DFT results

When FeLa₂LiO₆ (R3̄, no. 148) (-2% biaxial strain in the (11-20) plane) is calculated with r2SCAN meta-GGA (remark: not the ground state), the volume is 10.9 Å³/atom.

When ZnLiRbTe₂ (I4̄m2, no. 119) is calculated with PET-OMAD-S (machine-learned potential), the volume is 28.6 Å³/atom.

We ran rVV10 on TaSnTiS₆ (R3, no. 146) and found that its volume is 22.0 Å³/atom.

When AlIn₅P₅Sb (Pmm2, no. 25) (-1% uniaxial strain along [100]) is calculated with DFT (PBEsol), the volume is 25.7 Å³/atom.

When In₃Au₂Sb₂ (Fmm2, no. 42) (at 6 GPa) is calculated with r2SCAN meta-GGA, the volume is 21.7 Å³/atom.

When GeTiO₃ (P4mm, no. 99) (at 16 GPa) is calculated with HSE06 hybrid DFT, the volume is 10.9 Å³/atom.

We ran r2SCAN meta-GGA on barium digermanide (P6/mmm, no. 191) and found that its volume is 28.4 Å³/atom. As measured, BaGe2 (I41/amd) has a volume of 27.76 Å³/atom (diffraction).

We ran DFT (PBEsol) on Z-phase CrTaN and found that its volume is 10.9 Å³/atom.

When cubic perovskite SrNbO3 (Pm-3m) is calculated with optB86b-vdW, the volume is 13.5 Å³/atom. In experiments on SrNbO3 (Pnma), the volume is 13.07 Å³/atom (diffraction).

We ran SevenNet-l3i5 (machine-learned potential) on CuLaBaS₂Se (Cmcm, no. 63) (-1.5% biaxial strain in the (100) plane) and found that its volume is 26.4 Å³/atom.

We ran DFT (PBEsol) on sodium octafluorotantalate (C2/c, no. 15) (at 8 GPa) and found that its volume is 10.9 Å³/atom. Experiment gives Na3TaF8 (C2/c) at ambient pressure a volume of 12.28 Å³/atom (153 K, diffraction).

We ran DFT (PBEsol) on CaMn2Sn2 (I4/mmm) (remark: not the ground state) and found that its volume is 20.6 Å³/atom.

We ran r2SCAN meta-GGA on tantalum disulfide (P2₁/c, no. 14) and found that its volume is 20.3 Å³/atom. In experiments on TaS2 (Fmm2), the volume is 35.06 Å³/atom (diffraction).

When PtCo₇ (Fm3̄m, no. 225) (+2% biaxial strain in the (001) plane) is calculated with PET-OMat-S (machine-learned potential), the volume is 11.8 Å³/atom.

We ran WC on hexagonal chromium disilicide (-0.75% biaxial strain in the (0001) plane) and found that its volume is 11.6 Å³/atom. In the lab, unstrained CrSi2 (P6422) shows a volume of 12.02 Å³/atom (diffraction).

We ran r2SCAN meta-GGA on Zn₂AuPtLa (P4/nmm, no. 129) and found that its volume is 20.0 Å³/atom.

When GaPd₅ (Pmmn, no. 59) is calculated with r2SCAN meta-GGA, the volume is 14.7 Å³/atom.

When Zn₄Se₃ (R3̄m, no. 166) is calculated with rev-vdW-DF2, the volume is 19.6 Å³/atom.

We ran HSEsol on Bi₄Sc₅S (I4/mmm, no. 139) and found that its volume is 24.4 Å³/atom.

When Ga₇Pt₂Sc (I4/mmm, no. 139) (-2.4% biaxial strain in the (110) plane) is calculated with SevenNet-0 (machine-learned potential), the volume is 17.8 Å³/atom.

When CrKCs₂BrCl₅ (I4mm, no. 107) is calculated with BEEF-vdW, the volume is 33.5 Å³/atom.

When Pb₃Pt₂ (P3̄m1, no. 164) is calculated with HSE06 hybrid DFT, the volume is 24.2 Å³/atom.

We ran DFT (PBEsol) on IrLaSbO₆ (P312, no. 149) and found that its volume is 13.9 Å³/atom.

When Sn₂TiIn₃O₆ (C2/c, no. 15) is calculated with r2SCAN meta-GGA, the volume is 15.2 Å³/atom.